* cubic CsBr (Fm-3m), on the lattice of CsI: r²SCAN calculated smallest valence-to-conduction band gap at the same k-point 4.495 eV [experiment: unstrained CsBr (Pm-3m): band gap 7.3 eV]
* LaNi2P2 (I4/mmm): revPBE DOS within ~0.2 eV of EF 0.369 states/eV per atom
* stannite-type Cu2CdSiTe4: GGA-PBEsol average volume per atom 27.4 Å³/atom
* tetragonal Pt2Si, -1.5% biaxial strain in the (001) plane: GGA-PBEsol DOS within ~0.2 eV of EF 0.236 states/eV per atom, avg. Fermi velocity vF 11.15 10⁵ m/s, Drude ħω_p (rms average over x, y and z) 7.439 eV, in-plane Drude plasma frequency 6.271 eV, c-axis unscreened plasma energy 9.346 eV, orientation-averaged ρλ product 10.69 10⁻¹⁶ Ω m²
* 3C-SiC, +1% biaxial strain in the (001) plane, other dimensions held: GW (G₀W₀@PBE) calculated band gap 2.13 eV [experiment: unstrained SiC (cubic 3C zincblende, F-43m): band gap 2.4 eV]
* wurtzite BeO (P63mc), -1% biaxial strain in the (0001) plane: GGA-PBEsol Voigt–Reuss–Hill shear modulus 157.5 GPa, Hill-averaged Young's modulus 385.5 GPa, elastic stiffness c11 464.9 GPa, elastic stiffness c12 144.2 GPa, elastic stiffness c13 94.67 GPa [experiment: unstrained BeO (P63mc): Young's modulus 345 GPa (sintered ceramic), C12 126.5 GPa (single crystal, 300 K); unstrained BeO (bromellite, P63mc): C11 461 GPa; unstrained BeO (hexagonal, P63mc): C13 88.5 GPa; unstrained BeO (wurtzite, P63mc): shear modulus 165.33 GPa (298 K, Hill average from single-crystal constants, ultrasonic pulse)]
* tetragonal RuOsAl2 (P4/mmm): LAK average volume per atom 13.6 Å³/atom
* orthorhombic Si2GeSn (Pmm2), +0.75% biaxial strain in the (001) plane: PET-OMAD-S (machine-learned potential) average volume per atom 24.0 Å³/atom
* hexagonal InCu2Sn (P-6m2): GGA-PBE calculated band gap 0.00 eV
* cubic ZnO (F-43m): PBE+D3(BJ) hole eff. mass (directional harmonic avg.) 0.355 m_0 [experiment: ZnO (wurtzite, P63mc): hole mass 0.59 m_e (single value)]
* cubic CoCuAl2 (Fm-3m), on the lattice of RhCuAl2: WC DOS within ~0.2 eV of EF 0.559 states/eV per atom, avg. Fermi velocity vF 5.244 10⁵ m/s, maximum local spin moment 0.002 Bohr magnetons
* GaAlN2 (I-42d): GGA-PBEsol formation enthalpy -1.06 eV atom⁻¹
* tetragonal In4P3Bi (I-42m): GGA-PBEsol formation enthalpy -0.09 eV atom⁻¹
* trigonal Hf2TaC2N (P-3m1): GGA-PBE average volume per atom 11.9 Å³/atom
* antifluorite Rb2S (Fm-3m), at 2 GPa: GGA-PBEsol (remark: without LO-TO splitting) top zone-centre optical mode 174 1/cm
* trigonal YAl2Si2 (P-3m1): LDA average volume per atom 19.3 Å³/atom [experiment: volume 20.06 Å³/atom (diffraction)]
* tetragonal InGaN2 (P-4m2), -1% biaxial strain in the (110) plane: GGA-PBE E_strained − E_unstrained 1.709 meV/atom, average in-plane stress (σxx + σyy)/2 (tensile > 0) -1.882 GPa
* trigonal TaNbGe (P3m1): GGA-PBEsol average volume per atom 17.8 Å³/atom
* tetragonal MgZn2Te3 (I-4m2): GGA-PBEsol hole eff. mass (directional harmonic avg.) 0.248 m_0, Voigt–Reuss–Hill shear modulus 18.42 GPa, Hill-averaged Young's modulus 48.64 GPa, elastic stiffness c11 75.46 GPa, elastic stiffness c12 22.20 GPa
* zinc-blende BN, -1% biaxial strain in the (001) plane: RPBE calculated smallest valence-to-conduction band gap at the same k-point 8.791 eV [experiment: BN (hexagonal (layered), P63/mmc): smallest direct gap 6.42 eV (film, 300 K, photocurrent excitation spectroscopy)]
* rock-salt BaS: GGA-PBEsol Voigt–Reuss–Hill shear modulus 26.07 GPa, Hill-averaged Young's modulus 65.94 GPa, elastic stiffness c11 104.8 GPa, elastic stiffness c12 17.61 GPa, elastic stiffness c44 18.25 GPa
* galena (PbS), started as Pmmn: PET-OMAD-S (machine-learned potential) bulk modulus K 53 GPa [experiment: bulk modulus 58.6 GPa (galena, single crystal, 298 K, adiabatic)]
* A15 Ta3Sb: LDA average volume per atom 17.5 Å³/atom [experiment: volume 18.24 Å³/atom (diffraction)]
* cubic Rb3Sb (Fm-3m): HSE06@PBE calculated band gap 1.19 eV [experiment: band gap 1.0 eV (cubic, Li3Bi type, p-type)]
* B2 MgY, +1.6% uniaxial strain along [110]: CHGNet 0.3.0 (machine-learned potential) average volume per atom 27.6 Å³/atom [experiment: unstrained MgY (Pm-3m): volume 27.20 Å³/atom (diffraction)]
* fluorite-type CoSi2: RPBE DOS within ~0.2 eV of EF 0.356 states/eV per atom, avg. Fermi velocity vF 7.293 10⁵ m/s, Drude ħω_p (rms average over x, y and z) 6.296 eV, orientation-averaged ρλ product 9.380 10⁻¹⁶ Ω m² [experiment: plasma energy 5.8 eV (optical)]
* half-Heusler TaCoSn: LDA (VWN) hole eff. mass (directional harmonic avg.) 1.215 m_0
* MgO (Fm-3m), -1.2% biaxial strain in the (111) plane: GW (G₀W₀@PBE) calculated band gap 7.35 eV [experiment: unstrained MgO (Fm-3m): band gap 7.8 eV (direct)]
* cubic AgCuAl2 (Fm-3m): r²SCAN wavenumber of the lowest-lying optical phonon at the Brillouin zone centre (negative if imaginary) 99.68 1/cm
* orthorhombic MgSe (Cmc21): vdW-DF-C09 effective mass of electrons 0.19 m_0
* orthorhombic FeP2 (Pnnm), on the lattice of RuP2: GGA-PBEsol (remark: doubtful: the gap is so narrow that the bands may be inverted) effective mass of electrons 1.66 m_0
* trigonal BeZnS2 (P3m1): GGA-PBEsol formation enthalpy -0.90 eV atom⁻¹